Computed values

We ran hybrid DFT (HSE06) on TiTaGaC [P-3m1] (-1.5% biaxial strain in the (0001) plane) and found that its D(E) averaged from about 0.2 eV below to about 0.2 eV above EF is 0.216 states/eV per atom, its E_strain is 8.169 meV per atom and its mean in-plane stress (negative in compression) is -6.617 GPa. When HfZrGe2As2 [P4mm] is calculated with WC, the ΔHf is -0.8 eV/atom. When Cs2NiF5 [P4/mmm] (-3.6% uniaxial strain along [001], other dimensions held) is calculated with hybrid DFT (HSE06), the mean nearest-neighbor separation is 2.146 Å, the minimum first-shell distance around Cs is 3.062 Å and the longest Cs–neighbour distance in the first coordination sphere is 3.225 Å. When Zn2HgAsI3 [Pm] (+2.4% biaxial strain in the (010) plane, other dimensions held) is calculated with PET-OMAD-S (machine-learned potential), the lowest optical phonon frequency at Γ (imaginary shown as negative) is 23.52 cm⁻¹. When BaSr4Ca [P4/mmm] is calculated with SCAN+rVV10, the cell volume per atom is 54 Å³/atom. We ran DFT (r2SCAN) on HfAuIn [F-43m] (+2% biaxial strain in the (001) plane) and found that its E_strain is 9.898 meV per atom and its mean in-plane stress (negative in compression) is 3.572 GPa. We ran PET-OMat-S (machine-learned potential) on W2CoPt [Pmm2] and found that its K0 is 261 GPa. When trigonal BaSi2 [P-3m1] is calculated with DFT (LDA) (remark: without LO-TO splitting), the highest phonon wavenumber at q = 0 (without LO–TO splitting) is 422 cm⁻¹. Experiment gives BaSi2 (orthorhombic, Pnma) a highest zone-centre phonon of 486 cm⁻¹ (film, Raman microscopy).